- RhAu5 (Cm): r²SCAN volume per atom 17.0 Å³ per atom
- Sr2AmSbO6 (P21/c): r²SCAN volume per atom 14.7 Å³ per atom
- MoVS4 (P-6m2, hexagonal): r2SCAN+rVV10 volume per atom 17.9 Å³ per atom
- CePt4In (F-43m): r²SCAN volume per atom 18.4 Å³ per atom
- RuMnP (P-62m, hexagonal): r²SCAN volume per atom 13.4 Å³ per atom
- InAu4Ag3 (I4/mmm, tetragonal): r²SCAN volume per atom 17.9 Å³ per atom
- Ga2CoBa (Cmcm, orthorhombic): r²SCAN volume per atom 22.7 Å³ per atom
- CaMg14Bi (Amm2): r²SCAN volume per atom 23.9 Å³ per atom
- Co3O4 (Fd-3m, cubic): r2SCAN+U volume per atom 9.4 Å³ per atom [experiment: volume 9.43 Å³/atom (301 K, diffraction)]
- Pt3Ni13 (Amm2, orthorhombic): r²SCAN volume per atom 11.6 Å³ per atom
- CrMoWV (F-43m, cubic): r²SCAN volume per atom 14.2 Å³ per atom
- Al2Zn6Cu (C2/m, monoclinic): r²SCAN volume per atom 15.2 Å³ per atom
- YTb2Na3Te6 (C2/m, monoclinic): r2SCAN+rVV10 volume per atom 31.1 Å³ per atom
- WMnSr2O6 (C2/m, monoclinic): r2SCAN+U volume per atom 13.0 Å³ per atom [experiment: WMnSr2O6 (P21/c): volume 12.92 Å³/atom (diffraction)]
- K2ZrO6H6 (R-3, rhombohedral): r²SCAN volume per atom 10.7 Å³ per atom
- Ca4PdSn (C2/c): r²SCAN volume per atom 30.8 Å³ per atom
- Hg3Ac2O6 (C2/m, monoclinic): r²SCAN volume per atom 19.1 Å³ per atom
- Sc2HfIr3 (P4/mmm): r²SCAN volume per atom 16.9 Å³ per atom
- C8H18F6O6P2S2 (R-3m, rhombohedral): r2SCAN+rVV10 volume per atom 9.9 Å³ per atom [experiment: volume 10.43 Å³/atom (213 K, diffraction)]
- RbInH4 (I41/a): r²SCAN volume per atom 18.6 Å³ per atom
- Pa2CeLi3Se6 (C2/m, monoclinic): r²SCAN volume per atom 24.2 Å³ per atom
- Ag2TlAsSe4 (I222, orthorhombic): r2SCAN+rVV10 volume per atom 25.8 Å³ per atom
- Ga2BaGe2 (Cmcm, orthorhombic): r²SCAN volume per atom 24.2 Å³ per atom
- Rh3CuO6 (R3, rhombohedral): r²SCAN volume per atom 10.3 Å³ per atom